Simulation summary

Cu$_{4}$In$_{3}$O$_{8}$Sc (C2/m), -1.6% biaxial strain in the (001) plane
functional: PBE
V/N: 13.7 Å³ per atom

GeHgN$_{2}$ (P3m1)
functional: SCAN
calculated band gap: 0.00 eV

SnSi3Ge4 (Amm2)
functional: GFN1-xTB (tight binding)
V/N: 24.1 Å³ per atom

BaCClNTe (P2$_{1}$/m), +2.4% biaxial strain in the (100) plane, other dimensions held
functional: PW91
hole eff. mass (directional harmonic avg.): 1.795 mₑ

ordered Ga$_{0.75}$Al$_{0.25}$As$_{0.25}$Sb$_{0.75}$ (P3m1), -2% biaxial strain in the (10-10) plane
functional: PBE
unit-cell parameter c: 13.91 Å
ρ: 5.063 g/cc
mean nearest-neighbour (NN) spacing: 2.588 Å
distance from antimony to the closest atom in its first coordination shell: 2.636 Å
maximum first-shell Sb–neighbour separation r$_{max}$: 2.666 Å
perpendicular strain ε$_{⊥}$ along the (10$\bar{1}$0) normal: 1.244 %

AgBrINa (R3m)
functional: PBEsol
effective mass of electrons: 0.23 mₑ

ordered TiSi$_{0.5}$Ge$_{0.5}$ (P2/m)
functional: PBEsol
distance from silicon to the closest atom in its first coordination shell: 2.584 Å
maximum first-shell Si–neighbour separation r$_{max}$: 2.873 Å

F$_{2}$TeV (P4/mmm), on the lattice of TaTeF2
functional: PBEsol
density of states N(E) averaged over approximately E$_{F}$ ± 0.2 eV: 0.844 states/eV per atom
mean Fermi velocity ⟨v$_{F}$⟩: 2.267 10⁵ m/s
spin polarization around the Fermi energy: 78.77 %
largest atomic spin magnetic moment: 1.588 μ_B

Ir4Cd (R-3m), +0.75% biaxial strain in the (0001) plane
functional: PET-OMat-S (machine-learned potential)
strain energy E$_{s}$: 2.816 meV atom⁻¹
mean in-plane stress σ$_{∥}$ (positive = tensile): 3.820 GPa

CoNiGeSi (Pmn21), -2.25% uniaxial strain along [100], other dimensions held
functional: PBE
mean nearest-neighbour (NN) spacing: 2.295 Å
distance from silicon to the closest atom in its first coordination shell: 2.250 Å
maximum first-shell Si–neighbour separation r$_{max}$: 2.699 Å

GeNiPt$_{6}$ (P4/mmm)
functional: PBEsol
ρ: 18.68 g/cc
mean nearest-neighbour (NN) spacing: 2.716 Å
lattice constant a: 3.863 Å
unit-cell parameter c: 7.755 Å
⟨d$_{NN}$⟩ (Ge site, 12-fold coordination): 2.752 Å

ordered Si$_{0.5}$Ge$_{0.5}$ (Cm)
functional: PBEsol
calculated band gap: 0.42 eV
measured: Si0.5Ge0.5 (alloy, amorphous): optical gap 1.43 eV (film, hydrogenated a-Si,Ge:H, about 50 at.% Ge, magnetron sputtered, Tauc plot)

BaTi2HfO6 (P4/mmm)
functional: optB88-vdW
calculated band gap: 0.00 eV

Ti (P6/mmm)
functional: PBEsol
density of states N(E) averaged over approximately E$_{F}$ ± 0.2 eV: 0.968 states/eV per atom
mean Fermi velocity ⟨v$_{F}$⟩: 2.355 10⁵ m/s
Voigt–Reuss–Hill shear modulus: 64.36 GPa
VRH Young's modulus: 163.7 GPa
elastic stiffness constant C$_{11}$: 205.9 GPa
elastic stiffness constant C$_{12}$: 86.69 GPa
measured: shear modulus 60 GPa (polycrystal, resonant ultrasound), Young's modulus 152 GPa (polycrystal, resonant ultrasound), C11 178.9 GPa (300 K, measured polycrystal stiffness), C12 90.2 GPa (300 K, measured polycrystal stiffness)

O$_{6}$PbSc$_{2}$Ti (R32)
functional: r²SCAN
enthalpy of formation: -2.95 eV/atom

TaMoAs2I2 (Cm), +2% uniaxial strain along [010]
functional: PBE+D3(BJ)
lattice constant a: 12.80 Å
b: 3.559 Å
unit-cell parameter c: 6.035 Å
ρ: 8.316 g/cc
mean nearest-neighbour (NN) spacing: 2.628 Å
distance from molybdenum to the closest atom in its first coordination shell: 2.547 Å

AuCoMoTi (P4mm), -1.6% biaxial strain in the (001) plane
functional: PBE
V/N: 14.9 Å³ per atom

ordered Ge$_{0.5}$Si$_{0.5}$O$_{2}$ (C222$_{1}$), -1% uniaxial strain along [001]
functional: PBEsol
lattice constant a: 7.078 Å
b: 7.083 Å
unit-cell parameter c: 6.943 Å
ρ: 3.143 g/cc
mean nearest-neighbour (NN) spacing: 1.649 Å
distance from oxygen to the closest atom in its first coordination shell: 1.630 Å

C$_{3}$GeO$_{8}$ (C2), +1.5% biaxial strain in the (001) plane
functional: r²SCAN
V/N: 9.0 Å³ per atom

zinc-blende AlP (F-43m), +2.4% biaxial strain in the (110) plane, other dimensions held
functional: LDA
calculated band gap: 1.46 eV
measured: unstrained AlP (F-43m): band gap 2.45 eV (300 K, indirect absorption edge)

ordered ZnSe$_{0.25}$Te$_{0.75}$ (Pmm2), on the lattice of Mn4SeTe3
functional: PBE
calculated min. direct gap: 0.948 eV

Mo$_{3}$S$_{6}$Te$_{2}$V (Pm), +1.6% uniaxial strain along [100], other dimensions held
functional: rev-vdW-DF2
density of states N(E) averaged over approximately E$_{F}$ ± 0.4 eV: 0.414 states/eV per atom

AgTi$_{2}$ (I4/mmm)
functional: EAM (force field)
remark: without LO-TO splitting
highest phonon wavenumber at q = 0 (without LO–TO splitting): 242 cm⁻¹

O$_{3}$Sc$_{2}$ (R$\bar{3}$c), on the lattice of Ga2O3
functional: PBEsol
calculated band gap: 4.61 eV
measured: unstrained O3Sc2 (Ia-3): band gap 5.9 eV (single crystal)